compound, space group, system, experiment, method, remark, result
L21 AlFeCo2, -, -, "CoFe0.5Al0.5 (Pm-3m): ordered moment = 2.68 μB (film, 10 nm, for Fe, 300 K, XMCD sum rules)", SCAN+rVV10, -, density of states within about 0.4 eV of the Fermi energy 0.325 states/eV per atom; spin polarization P close to the Fermi level 23.60 %; largest on-site spin moment 2.868 μB
PbI2, No. 36, -, "PbI2 (CdI2 type, P-3m1): shear modulus = 6.59 GPa (298 K, Hill average of single-crystal elastic constants, Brillouin scattering), Poisson's ratio = 0.313 (298 K, Hill average from single-crystal constants, Brillouin scattering)", r2SCAN+rVV10, -, Hill-averaged shear modulus G_H 6.83 GPa; Hill-averaged Young's modulus 17.68 GPa; VRH Poisson's ratio 0.293
CrV3, No. 123, -, -, HSE06, -, V/N 12.5 Å3/atom
fcc VH2, -, "point defect O_i[0], 24-atom cell", -, TASK, -, density of states within about 0.4 eV of the Fermi energy 0.383 states/eV per atom; spin polarization P close to the Fermi level 39.62 %; net μ_spin per cell 12 μB; largest on-site spin moment 1.525 μB
TaCs2I6, No. 225, -, -, PBEsol, -, V/N 40.8 Å3/atom
PtIrSnO6, No. 8, -, -, SevenNet-0 (machine-learned potential), doubtful: it includes the strain energy of another functional's geometry, heat of formation -0.84 eV per atom
Co3La3Sb, No. 176, "(0001) slab, 10.6 Å film", -, r2SCAN, -, net magnetization 0.46 μB per atom
CrB-type ScSi, -, "point defect Be_Si, 1 in 14", -, MS1, doubtful: it includes the strain energy of another functional's geometry, energy of substitution 0.89 eV
Al6Ga2Co, No. 71, "(100) slab, 8.2 Å film", -, LDA, -, WF 4.50 eV
AlFeMnTi, No. 216, -, -, GAM, doubtful, net magnetization 0.95 μB per atom
AlLaGe2, No. 63, "(001) slab, 9.4 Å film", -, HSE06, -, calculated electronic band gap 0.00 eV
SrPdZnSn2, -, "(100) film, about 9 Å thick (on the ordered crystal's own axes)", -, HSE06, doubtful, density of states within about 0.2 eV of the Fermi energy 0.421 states/eV per atom